According to PET-OMAD-S (machine-learned potential), ferroelectric LiNbO₃ (No. 161) has a Voigt–Reuss–Hill shear modulus of 68.32 GPa, a polycrystalline Young's modulus (Hill) of 169.9 GPa, a single-crystal elastic constant C11 of 199.9 GPa, a single-crystal elastic constant C12 of 48.22 GPa, a single-crystal elastic constant C13 of 68.83 GPa and a single-crystal elastic constant C33 of 225.0 GPa. Experimentally, it has a shear modulus of 66.2 GPa (trigonal, single crystal, 293 K, Hill average of single-crystal constants, adiabatic, resonance), a Young's modulus of 170 GPa, a C11 of 201.6 GPa (trigonal, single crystal, 293 K, ultrasonic), a C12 of 53 GPa (single crystal), a C13 of 68.2 GPa (296 K, ultrasonic velocities) and a C33 of 245 GPa (single crystal).
According to GGA-PBE, cooperite (PtS) has a theoretical minimum direct band gap of 0.466 eV. In experiments on it, the band gap is 0.64 eV (tetragonal, B17, polycrystal, thermal gap, p-type).
At the GGA-PBE level, CuAu-ordered GaInP₂ (No. 115) shows a theoretical E_gap of 0.75 eV. As measured, Ga0.5In0.5P (alloy, F-43m) has a band gap of 1.98 eV.
According to GGA-PBE, IrO₂ (No. 136) ((001)-plane biaxial strain: +2.4%, cell clamped out of plane) has a mean density of states in a window of roughly ±0.2 eV centred on EF of 0.521 states/eV per atom.
According to GGA-PBEsol, AgAl₃ (No. 194) has a mean density of states in a window of roughly ±0.2 eV centred on EF of 0.433 states/eV per atom.
According to GGA-PBE, bcc K has a volume of 64.1 Å³/atom. When it is measured, the volume is 71.77 Å³/atom (66 K, diffraction).
According to PET-OMAD-S (machine-learned potential), CaCd₂Sb₂ (No. 164) has a volume of 27.8 Å³/atom. In the lab, it shows a volume of 28.44 Å³/atom (diffraction).
According to GW (G0W0@PBE), antifluorite K₂Te has a theoretical E_gap of 3.70 eV.
According to GGA-PBEsol, AsB (No. 216) (in the unit cell of BP) has a mean nearest-neighbour distance of 1.957 Å and a ⟨dNN⟩ (As site, 4-fold coordination) of 1.957 Å.
According to revPBE, CaP₂Zn₂ (No. 164) has an effective mass of electrons of 0.34 m_e.
According to GW (G0W0@PBE), MgZnO2 (P4/mmm) (+2.4% biaxial strain in the (001) plane, other dimensions held) has a theoretical E_gap of 2.92 eV. Experimentally, Mg0.5Zn0.5O (alloy) has a band gap of 4.5 eV (film, metastable solid solution).
According to rev-vdW-DF2, LiO₂Sc (No. 141) has a theoretical E_gap of 3.87 eV.
According to PBEsol on HSE06 bands + SOC, AlSb (under uniaxial strain of +1.5% in the [111] direction) has an orientation-averaged electron mobility at 300 K of 257.8 cm²/Vs, an electron mobility along the stress direction at 300 K of 347.0 cm²/Vs, an average electron mobility perpendicular to the stress at 300 K of 213.2 cm²/Vs, a Tr(μh)/3 at T = 300 K of 826.4 cm²/Vs, a hole mobility along the stress direction at 300 K of 287.4 cm²/Vs and an average hole mobility perpendicular to the stress at 300 K of 1096 cm²/Vs. Experimentally, unstrained AlSb (F-43m) has an electron mobility of 200 cm²/(V s) (295 K, Hall mobility). Experimentally, unstrained AlSb (cubic, F-43m) has a hole mobility of 400 cm²/(V s).
At the GW (G0W0@PBEsol) level, zinc-blende OZn (under 15 GPa pressure) shows a theoretical E_gap of 2.07 eV. As measured, OZn (zinc blende, F-43m) at ambient pressure has a band gap of 3.27 eV.
At the PET-MAD-S 1.6 (machine-learned potential) level, Al₂GaN₄Sc (No. 160) shows a volume of 9.3 Å³/atom.
At the GGA-PBEsol level, nickeline (AsNi) (under 10 GPa pressure) shows a volume of 13.1 Å³/atom. When AsNi (P63/mmc) at ambient pressure is measured, the volume is 14.07 Å³/atom (diffraction).
At the DFT-LDA level, graphite (C) (P63/mmc) (+1.5% biaxial strain in the (0001) plane) shows a volume of 8.9 Å³/atom. In experiments on unstrained C (P63/mmc), the volume is 8.82 Å³/atom (diffraction).
At the GGA-PBEsol level, B2AsSb (R3m) shows a cell length a of 3.546 Å, a unit-cell parameter c of 17.41 Å, a mass density of 5.738 g/cm^3, a mean nearest-neighbour distance of 2.116 Å, a shortest As–neighbor distance in the first coordination shell of 2.055 Å and a longest As–neighbour distance in the first coordination sphere of 2.149 Å.
According to EAM (force field), Cu2Al3 (P-3m1) has a volume of 13.7 Å³/atom.
According to GGA-PBEsol, InNaSe₂ (No. 166) ((0001) plane strained biaxially by +1.2%) has a volume of 24.1 Å³/atom. In experiments on unstrained InNaSe2 (R-3m), the volume is 23.79 Å³/atom (diffraction).
At the EDIP (force field) level, 2H-CSi (No. 186) ((101̄0) plane strained biaxially by -0.75%) shows a volume of 10.3 Å³/atom. In the lab, unstrained CSi (P63mc) shows a volume of 10.34 Å³/atom (diffraction).
According to PET-OMAD-S (machine-learned potential), cubic Mg₂Si has a Voigt–Reuss–Hill shear modulus of 40.96 GPa, a polycrystalline Young's modulus (Hill) of 97.18 GPa, a single-crystal elastic constant C11 of 107.3 GPa, a single-crystal elastic constant C12 of 23.81 GPa, a single-crystal elastic constant C44 of 40.43 GPa and a ν_VRH of 0.186. As measured, it has a shear modulus of 47.6 GPa (single crystal, isotropic average of measured single-crystal elastic constants), a Young's modulus of 120 GPa (antifluorite), a C11 of 121 GPa, a C12 of 22 GPa, a C44 of 46.4 GPa (sound velocities) and a Poisson's ratio of 0.18.
According to PET-OMAD-S (machine-learned potential), anti-CdCl2-type Cs₂O (No. 166) (under 1.5 GPa pressure) has a single-crystal elastic constant C44 of 15.30 GPa, a ν_VRH of 0.206, a longitudinal sound speed in the polycrystalline material of 2.600 km s⁻¹, a S-wave velocity of the polycrystalline material of 1.583 km s⁻¹ and a Debye temperature from elastic constants of 169.3 K.
According to DFT-LDA, rock-salt RbH (Fm-3m) (remark: without LO-TO splitting) has a highest optical phonon frequency at Γ of 484 cm⁻¹.
At the GGA-PBEsol level, GaInN₂ (No. 115) ((110) plane strained biaxially by +2%) shows a strain perpendicular to the (110) plane of -2.526 %.
At the GGA-PBEsol level, hexagonal LiO ((112̄0) plane strained biaxially by -3%) shows a lowest zone-center optical phonon frequency (negative if imaginary) of 143.5 cm⁻¹.
According to RPBE, AuIn₂ (No. 225) ((111) plane strained biaxially by +1%) has a lowest zone-center optical phonon frequency (negative if imaginary) of 95.52 cm⁻¹.
According to GGA-PBEsol, B1 SSc (under uniaxial strain of +1.6% in the [001] direction) (remark: doubtful) has a basal-plane resistivity due to electron-phonon scattering at 300 K of 29.64 μΩ-cm. Measurements on unstrained SSc (Fm-3m) find a resistivity of 20 μΩ cm (300 K).
At the PET-MAD-S 1.6 (machine-learned potential) level, cubic BaCl₂ (No. 225) shows a volume of 32.9 Å³/atom. Experimentally, it has a volume of 32.95 Å³/atom (diffraction).
At the GW (G0W0@PBE) level, BeCdSSe (No. 156) ((0001) plane strained biaxially by -0.75%) shows a theoretical minimum direct band gap of 1.953 eV.
At the PW91 level, BeS₂Zn (No. 115) (under uniaxial strain of +1% in the [100] direction) shows a theoretical E_gap of 3.09 eV.
According to GGA-PBEsol, CsCl-type AlCo ((001) plane strained biaxially by -1%) has a mass density of 6.415 g/cm^3, a mean nearest-neighbour distance of 2.436 Å, a shortest Co–neighbor distance in the first coordination shell of 2.436 Å, a longest Co–neighbour distance in the first coordination sphere of 2.436 Å and a strain perpendicular to the (001) plane of 0.917 %. In experiments on unstrained AlCo (Pm-3m), the density is 6.04 g/cm³ (given as specific gravity).